## wurtzite MgS [P63mc]
PBEsol on HSE06 bands+SOC results
electron mobility at 300 K (mean over directions): 188.8 cm²/(V s)
electron mobility at 300 K (in the basal plane): 203.8 cm²/(V s)
electron mobility at 300 K (along c): 158.8 cm²/(V s)
hole mobility at 300 K (mean over directions): 16.37 cm²/(V s)
hole mobility at 300 K (in the basal plane): 8.093 cm²/(V s)
hole mobility at 300 K (along c): 32.93 cm²/(V s)

## B2 MgAg [Pm-3m], +4.5% biaxial strain in the (001) plane, other dimensions held
PBE+D3(BJ) results
resistivity times mean free path, ρλ (in the basal plane): 9.430 10⁻¹⁶ Ω m²
resistivity times mean free path, ρλ (along c): 9.428 10⁻¹⁶ Ω m²
energy relative to the unstrained cell: 31.12 meV/atom
mean in-plane stress, positive in tension: 5.854 GPa

## hcp rhenium [P6<sub>3</sub>/mmc]
LDA results
volume: 14.3 Å³ per atom
lab value: volume 14.71 Å³/atom (diffraction)

## tetragonal AlB<sub>3</sub>N<sub>4</sub> [P-4m2], -0.75% (100) biaxial strain
GFN1-xTB (tight binding) results
volume: 7.1 Å³ per atom

## B2 AuLu [Pm-3m]
PBE results
density of states within about 0.2 eV of the Fermi level: 0.479 states/eV per atom
mean Fermi velocity: 7.144 10⁵ m/s
Drude plasma energy (mean over directions): 5.899 eV
resistivity times mean free path, ρλ (mean over directions): 11.38 10⁻¹⁶ Ω m²

## tetragonal ordered ZnSe<sub>0.5</sub>S<sub>0.5</sub> [P-4m2]
PBE results
energy of mixing from ZnSe and ZnS in the F-43m structure: 10.30 meV/atom

## trigonal CN<sub>2</sub>VZr<sub>2</sub> [P3m1]
PET-OMAD-S (machine-learned potential) results
elastic constant C44: 182.2 GPa
Poisson's ratio (Hill average): 0.252
longitudinal speed of sound in a polycrystal: 8.006 km/s
transverse speed of sound in a polycrystal: 4.608 km/s
elastic Debye temperature: 688.0 K

## trigonal barium magnesium antimonide BaMg<sub>2</sub>Sb<sub>2</sub> [P-3m1]
PBEsol results
lowest optical phonon at the zone centre (negative if imaginary): 69.82 cm⁻¹
mean lattice thermal conductivity at 300 K: 6.178 W/(m K)
lattice thermal conductivity across the c axis at 300 K: 6.368 W/(m K)
lattice thermal conductivity along the c axis at 300 K: 5.800 W/(m K)
mean lattice thermal conductivity at 300 K with a single isotope of each element: 6.294 W/(m K)